DFT results

Task: estimate the HSE06 result for orthorhombic Lu4N2S3 (Pnnm).
Answer: calculated band gap 2.1 eV

Task: estimate the PBE result for hexagonal V3GaB4 (P-6m2).
Answer: formation energy -0.7 eV/atom

Q: What does r²SCAN give for cubic NaSrFeH6 (F-43m)?
A: The largest atomic moment is 0.83 μB, the magnetisation is 0.00 T and the lead of parallel spins over the best other order is -1 meV per magnetic atom.

Task: estimate the r²SCAN+rVV10 result for CsZnP (P63/mmc).
Answer: density 4.58 g/cm³ and cohesive energy 2.55 eV/atom

Q: What does r²SCAN give for cubic Ir7Si (Fm-3m)?
A: The formation energy is -0.1 eV/atom.

Task: estimate the r²SCAN result for trigonal CuScS2 (P3m1).
Answer: volume 18 Å³/atom
Experimentally, it has a volume of 18.40 Å³/atom (diffraction).

Task: estimate the r²SCAN result for tetragonal LiTcRu2Si2 (I4/mmm).
Answer: net magnetic moment 0.2 μB/atom

Task: estimate the r²SCAN result for tetragonal Cs2RhH5 (P4/mmm).
Answer: calculated least direct gap 1.17 eV

Q: What does r²SCAN give for rhombohedral Cs3Ho2F9 (R3m)?
A: The volume is 21 Å³/atom.

Q: What does r²SCAN give for tetragonal Nd6Mn4P4O7 (P-4m2)?
A: The volume is 18 Å³/atom.

Q: What does r²SCAN+U give for cubic WF3 (Im-3)?
A: The largest atomic moment is 1.51 μB, the magnetisation is 0.00 T and the lead of parallel spins over the best other order is -26 meV per magnetic atom.

Q: What does PBE give for monoclinic Al2V4O13 (C2)?
A: The net magnetic moment is 0.0 μB/atom.

Q: What does HSE06 give for triclinic Bi(OH)F2 (P1)?
A: The calculated least direct gap is 5.69 eV.

Q: What does r²SCAN give for cubic SrSi2 (P4332)?
A: The volume is 23 Å³/atom.
In experiments on it, the volume is 23.04 Å³/atom (diffraction).

Task: estimate the r²SCAN result for cubic Ba2YAsO6 (Fm-3m).
Answer: formation energy -2.8 eV/atom

Q: What does r²SCAN+rVV10 give for orthorhombic (PH4)(PO2F2) (Cmme)?
A: The formation energy is -1.3 eV/atom.

Q: What does r²SCAN give for rhombohedral Sc3AlO6 (R-3)?
A: The bulk modulus is 194 GPa, the shear modulus is 95 GPa and the Young's modulus is 246 GPa.

Q: What does r²SCAN give for monoclinic RuO(PO4) (C2/c)?
A: The largest atomic moment is 1.20 μB, the magnetisation is 0.00 T and the lead of parallel spins over the best other order is -194 meV per magnetic atom.

Task: estimate the HSE06 result for rhombohedral Li2IBr (R-3m).
Answer: calculated band gap 4.7 eV

Q: What does r²SCAN+U give for CuIn2TiO6 (P21/c)?
A: The net magnetic moment is 0.0 μB/atom.

Q: What does HSE06 give for orthorhombic LaBiO3 (Pnma)?
A: The calculated band gap is 3.6 eV.

Q: What does optB86b-vdW give for monoclinic Tm(OH)3 (Cc)?
A: The density is 5.61 g/cm³.
When Tm(OH)3 (P63/m) is measured, the density is 6.28 g/cm³.

Task: estimate the r²SCAN result for orthorhombic MnCl3 (Fddd).
Answer: largest atomic moment 3.57 μB, magnetisation 0.00 T and lead of parallel spins over the best other order -29 meV per magnetic atom

Task: estimate the PBEsol result for rhombohedral CaSi(OH)6 (R3) (compare: mixture).
Answer: band gap in PBEsol 4.78 eV

Task: estimate the r²SCAN+rVV10 result for Cr3O(SeO3)2F5 (P1).
Answer: net magnetic moment 0.0 μB/atom

Task: estimate the r²SCAN result for Sc5NiSn3 (P63/mcm).
Answer: net magnetic moment 0.0 μB/atom

Q: What does r²SCAN give for cubic HfMoBe4 (F-43m)?
A: The density is 7.44 g/cm³ and the cohesive energy is 4.73 eV/atom.

Task: estimate the r²SCAN+U result for monoclinic Cr3O5 (C2/m).
Answer: formation energy -2.1 eV/atom

Q: What does PBE give for tetragonal BaEuSc2O5 (P4/mmm)?
A: The net magnetic moment is 0.0 μB/atom.

Q: What does HSE06 give for hexagonal ThNF (P63mc)?
A: The calculated least direct gap is 3.32 eV, the density is 9.28 g/cm³ and the energy above competing phases is 51 meV/atom.
Experimentally, ThNF (R-3m) has a band gap of 3.0 eV (approximate experimental value).

Task: estimate the r²SCAN result for hexagonal Tl3PS4 (P63).
Answer: volume 30 Å³/atom
As measured, Tl3PS4 (Pnma) has a volume of 26.53 Å³/atom (diffraction).

Task: estimate the PBE0 result for Rb2LiFeO4 (Cmc21).
Answer: calculated band gap 3.1 eV